Calculated properties

At the r²SCAN+D3(BJ)-ATM level, a (110) slab of Rh3Cu7 (C2/m, No. 12) (film thickness 14.1 Å) shows an electron work function of 4.71 eV.
According to PBEsol+D3(BJ), Bi substituting for Mg in Mg2SiO4 (Fd-3m) (6.25% Bi) has a calculated maximum bandgap in the neighbourhood of the Fermi energy of 2.364 eV and a calculated energy of the lowest unoccupied state relative to the highest occupied state of 0.508 eV. Measurements on undoped Mg2SiO4 (Pnma) find an optical gap of 8.4 eV (optical absorption and reflectivity).
According to DFT (LDA), a (101) slab of tetragonal hafnium(IV) oxide (film thickness 14.6 Å) has a CBM depth below vacuum of 2.95 eV. When HfO2 (phase not stated) is measured, the electron affinity is 2.7 eV.
According to HISS, LiSnBr3 (R3c, No. 161) has a calculated electronic band gap of 3.73 eV.
According to r²SCAN+SOC, Sc4PAsBi2 (P2/m, No. 10) has an average DOS within approximately ±0.4 eV of the Fermi level of 0.293 states/eV per atom.
According to DFT-r2SCAN, neutral V_Ga in Zr4IrGa (P4/mcc, No. 124) (24 atoms per supercell) has an average DOS within approximately ±0.4 eV of the Fermi level of 1.138 states/eV per atom.
According to BEEF-vdW, a neutral Ag-on-Ga antisite in AgCu2GaS4 (Pmn21) (32-atom cell, from the pure elements) (remark: doubtful: it includes the strain energy of another functional's geometry) has a formation energy of 2.69 eV.
According to DFT-r2SCAN, Nb_Si in beta-cristobalite silicon(IV) oxide (I-42d, No. 122) (substituted fraction x = 1/16) (remark: doubtful: two programs disagree under PBEsol) has a largest on-site spin moment of 0.534 Bohr magnetons.
At the DFT-PBEsol level, Ca2MnN3 (P-1, No. 2) shows a calculated electronic band gap of 0.00 eV.
According to PET-MAD-S 1.6 (machine-learned potential), TiMo2 (P-3m1) has a bulk elastic modulus of 178 GPa.
According to DFT-PBEsol, the (010) surface of FrRbCu2Te2 (Cm) (8.7 Å film) has a CBM depth below vacuum of 2.47 eV.
At the r²SCAN+D3(BJ)-ATM level, In_Ge in orthorhombic perovskite zinc metagermanate (substituted fraction x = 1/8) shows a net magnetic moment of the simulation cell (spin only) of 1 Bohr magnetons and a largest on-site spin moment of 0.090 Bohr magnetons.
According to r²SCAN+rVV10, neutral V_Ni in Hf2NiSi2 (C2/m, No. 12) (30 atoms per supercell) (remark: doubtful: the average over energy may be far from the value at the Fermi level itself, and can even change the other way) has an average DOS within approximately ±0.4 eV of the Fermi level of 0.455 states/eV per atom.
At the DFT-PBEsol level, a (001) slab of Ti5O2 (C2/c, No. 15) (film thickness 10.7 Å) shows an electron work function of 3.11 eV.
According to r²SCAN-L, Rb2AcLaS4 (P2/m) has a calculated maximum bandgap in the neighbourhood of the Fermi energy of 2.915 eV and a calculated energy of the lowest unoccupied state relative to the highest occupied state of 2.915 eV.
At the DFT-r2SCAN level, a neutral Pd-on-Cu antisite (site 6 of 7) in Pd3Cu13 (Amm2) (32-atom cell) shows an average DOS within approximately ±0.4 eV of the Fermi level of 0.310 states/eV per atom.
According to DFT-PBEsol, Li_Ni in Ca2NiAgC (P4/mmm, No. 123) (12.5% Li substitution) has an average DOS within approximately ±0.4 eV of the Fermi level of 0.386 states/eV per atom.
According to mBEEF, a (101) slab of Nb3Si2 (P4/mbm, No. 127) (film thickness 10.8 Å) has an electron work function of 3.88 eV.
At the DFT-r2SCAN level, a (10-10) film of V2W (film thickness ~11 Å, {211}-oriented with respect to the parent cubic axes) shows an electron work function of 3.89 eV.
At the vdW-DF2 level, a (11-20) slab of BaLa2Co (R-3m, No. 166) (film thickness 8.1 Å) shows an electron work function of 2.98 eV.
At the PBEsol+DMFT level, Ge_As (3-fold site) in Ca3Cu2Mn2As4 (P-3m1, No. 164) (substituted fraction x = 1/12) shows a largest persistent d-electron local moment in the paramagnet of 3.917 Bohr magnetons and a max. d-shell μ_inst of 4.014 Bohr magnetons.
According to DFT-PBEsol, a (110) slab of MgAu2Bi (P4/mmm, No. 123) (film thickness 12.1 Å) has an electron work function of 4.21 eV.
At the HSE06+D3(BJ) level, a sheet of CaSn2S5 (Pmmn, No. 59) (thickness of 3 layers) shows a calculated direct gap Eg,dir of 2.278 eV and a reciprocal of the direction-averaged inverse hole effective mass of 0.688 m0.
At the DFT-PBEsol level, Ba3CaO4 (Pm-3m) shows a bulk elastic modulus of 83 GPa.